Task: estimate the HSE06 hybrid DFT result for beta-cristobalite SiO₂ [I4̄2d].
Answer: a 5.035 Å, cell parameter along the c axis 7.336 Å, ρ_calc 2.146 g/cm^3 and average nearest-neighbor distance 1.609 Å
In the lab, SiO2 (I-42d) shows a = 5.07, c = 7.17 Å (β-cristobalite). In the lab, SiO2 (amorphous, fused quartz) shows a density of 2200 kg/m³ (298 K).

Task: estimate the r2SCAN meta-GGA result for Ga₂CuS₃Br [Cm].
Answer: a 12.49 Å, unit-cell parameter b 3.700 Å, cell parameter along the c axis 6.635 Å, ρ_calc 4.155 g/cm^3, average nearest-neighbor distance 2.280 Å and interaxial angle β in the conventional cell 98.89 degrees

Task: estimate the HSE06 hybrid DFT result for high-pressure clinoenstatite (MgSiO3) [C2/c] (-0.75% biaxial strain in the (001) plane).
Answer: a 9.356 Å, unit-cell parameter b 8.787 Å, cell parameter along the c axis 5.011 Å, ρ_calc 3.316 g/cm^3, average nearest-neighbor distance 1.695 Å and shortest bond length from O to its first coordination sphere 1.585 Å
Experiment gives unstrained MgSiO3 (enstatite, Pbca) a density of 3.21 g/cm³ (theoretical density).

Task: estimate the r2SCAN meta-GGA result for ZnMgO₂ [Pmmn] (under 12 GPa).
Answer: a 2.943 Å, unit-cell parameter b 4.152 Å, cell parameter along the c axis 5.873 Å, ρ_calc 5.631 g/cm^3, average nearest-neighbor distance 2.058 Å and shortest bond length from Zn to its first coordination sphere 2.076 Å

Task: estimate the r2SCAN meta-GGA result for TiNb3 [Fm-3m].
Answer: a 6.572 Å, ρ_calc 7.643 g/cm^3 and average nearest-neighbor distance 2.846 Å

Q: What does DFT (PBEsol) give for La₆As₂PSb₃ [C2/m]?
A: The a is 7.635 Å, the unit-cell parameter b is 13.22 Å, the cell parameter along the c axis is 7.707 Å, the ρ_calc is 6.238 g/cm^3, the average nearest-neighbor distance is 3.078 Å and the interaxial angle β in the conventional cell is 109.3 degrees.

Q: What does r2SCAN meta-GGA give for Co₆Ti₄ScLu [I4/mmm]?
A: The a is 4.304 Å, the cell parameter along the c axis is 18.61 Å, the ρ_calc is 7.370 g/cm^3, the average nearest-neighbor distance is 2.594 Å, the shortest bond length from Co to its first coordination sphere is 2.532 Å and the largest Co–ligand distance in the first coordination shell is 3.043 Å.

Q: What does r2SCAN meta-GGA give for Al₃NiRu₂ [P3̄m1]?
A: The a is 4.165 Å, the cell parameter along the c axis is 5.080 Å, the ρ_calc is 7.436 g/cm^3, the average nearest-neighbor distance is 2.521 Å, the shortest bond length from Ru to its first coordination sphere is 2.511 Å and the largest Ru–ligand distance in the first coordination shell is 2.569 Å.

Q: What does DFT (PBEsol) give for TaNbSi2P2 [P4mm]?
A: The a is 3.398 Å, the cell parameter along the c axis is 7.703 Å, the ρ_calc is 7.317 g/cm^3 and the average nearest-neighbor distance is 2.535 Å.

Task: estimate the r2SCAN meta-GGA result for Si4GeSn3 [R3].
Answer: a 10.17 Å, cell parameter along the c axis 6.253 Å, ρ_calc 4.816 g/cm^3 and average nearest-neighbor distance 2.492 Å

Q: What does r2SCAN meta-GGA give for Ga₄InMgO₈ [F4̄3m]?
A: The a is 8.547 Å, the ρ_calc is 5.808 g/cm^3 and the average nearest-neighbor distance is 2.025 Å.

Q: What does r2SCAN+D3(BJ) give for Se [C2/m] (under 4 GPa)?
A: The a is 11.37 Å, the unit-cell parameter b is 6.803 Å, the cell parameter along the c axis is 5.288 Å, the ρ_calc is 5.535 g/cm^3, the average nearest-neighbor distance is 2.150 Å and the shortest bond length from Se to its first coordination sphere is 2.150 Å.
Experimentally, Se (grey, P3121) at ambient pressure has a density of 4.8 g/cm³ (298 K).

Q: What does r2SCAN meta-GGA give for Pt₄CrV [Pmmm] (+3% axial strain in the [010] direction) (remark: doubtful)?
A: The a is 2.751 Å, the unit-cell parameter b is 3.883 Å, the cell parameter along the c axis is 8.274 Å, the ρ_calc is 16.60 g/cm^3, the average nearest-neighbor distance is 2.710 Å and the shortest bond length from Pt to its first coordination sphere is 2.676 Å.

Task: estimate the r2SCAN meta-GGA result for Zn₂Cd₃Te₅ [I4̄m2].
Answer: a 4.496 Å, cell parameter along the c axis 32.13 Å, ρ_calc 5.657 g/cm^3 and average nearest-neighbor distance 2.735 Å

Q: What does r2SCAN meta-GGA give for NiAs-type TiAs [P6₃/mmc] (under 4 GPa)?
A: The a is 3.627 Å, the cell parameter along the c axis is 6.002 Å, the ρ_calc is 5.963 g/cm^3, the average nearest-neighbor distance is 2.576 Å, the shortest bond length from As to its first coordination sphere is 2.576 Å and the largest As–ligand distance in the first coordination shell is 2.576 Å.
Experimentally, TiAs (β, NiAs type, P63/mmc) at ambient pressure has a = 3.64, c = 6.15 Å.

Q: What does r2SCAN meta-GGA give for SnPd₃Mg₂ [P3̄m1]?
A: The a is 4.537 Å, the cell parameter along the c axis is 5.517 Å, the ρ_calc is 8.216 g/cm^3 and the average nearest-neighbor distance is 2.738 Å.

Task: estimate the r2SCAN meta-GGA result for GaAl3N3Sb [Cm] (remark: doubtful: two programs disagree under PBEsol).
Answer: a 12.47 Å, cell parameter along the c axis 6.713 Å and interaxial angle β in the conventional cell 112.8 degrees

Q: What does HSE06 hybrid DFT give for SnSr₂S₄ [Ama2]?
A: The a is 10.04 Å, the unit-cell parameter b is 10.48 Å, the cell parameter along the c axis is 7.292 Å, the ρ_calc is 3.655 g/cm^3, the average nearest-neighbor distance is 2.543 Å and the mean separation ⟨d⟩ between strontium and its 7 closest neighbors is 3.149 Å.
Measurements on it find a = 9.977, b = 10.311, c = 7.243 Å (diffraction, on the paper's own axes). Measurements on SnSr2S4 (orthorhombic) find a density of 3.66 g/cm³ (calculated from larger X-ray cell).

Task: estimate the HSE06 hybrid DFT result for Sn₂Pb₄S₃Se₃ [C2/m].
Answer: a 18.57 Å, unit-cell parameter b 4.251 Å, cell parameter along the c axis 8.540 Å, ρ_calc 7.083 g/cm^3, average nearest-neighbor distance 2.944 Å and interaxial angle β in the conventional cell 103.3 degrees

Task: estimate the r2SCAN meta-GGA result for Sn₂Si₃C₄Ge [R3m] (under 3 GPa).
Answer: a 3.393 Å, cell parameter along the c axis 42.75 Å, ρ_calc 5.171 g/cm^3, average nearest-neighbor distance 1.998 Å, shortest bond length from Sn to its first coordination sphere 2.117 Å and largest Sn–ligand distance in the first coordination shell 2.209 Å

Q: What does DFT (PBEsol) give for CaMn2NAs [Cmcm]?
A: The a is 3.675 Å, the unit-cell parameter b is 10.63 Å, the cell parameter along the c axis is 7.029 Å, the ρ_calc is 5.777 g/cm^3 and the average nearest-neighbor distance is 2.060 Å.

Q: What does r2SCAN meta-GGA give for Al₂Sc₂Y₃N₇ [R3̄m]?
A: The a is 3.234 Å, the cell parameter along the c axis is 55.02 Å, the ρ_calc is 5.085 g/cm^3 and the average nearest-neighbor distance is 2.262 Å.

Q: What does r2SCAN meta-GGA give for Ti2Sn [P63/mmc]?
A: The a is 4.730 Å, the cell parameter along the c axis is 5.621 Å, the ρ_calc is 6.540 g/cm^3, the average nearest-neighbor distance is 2.757 Å, the shortest bond length from Ti to its first coordination sphere is 2.731 Å and the largest Ti–ligand distance in the first coordination shell is 3.071 Å.
In the lab, it shows a = 4.65 Å (hP6).

Task: estimate the r2SCAN meta-GGA result for BaSiTeO₆ [P6̄c2].
Answer: a 4.980 Å, cell parameter along the c axis 11.66 Å, ρ_calc 5.156 g/cm^3 and average nearest-neighbor distance 1.917 Å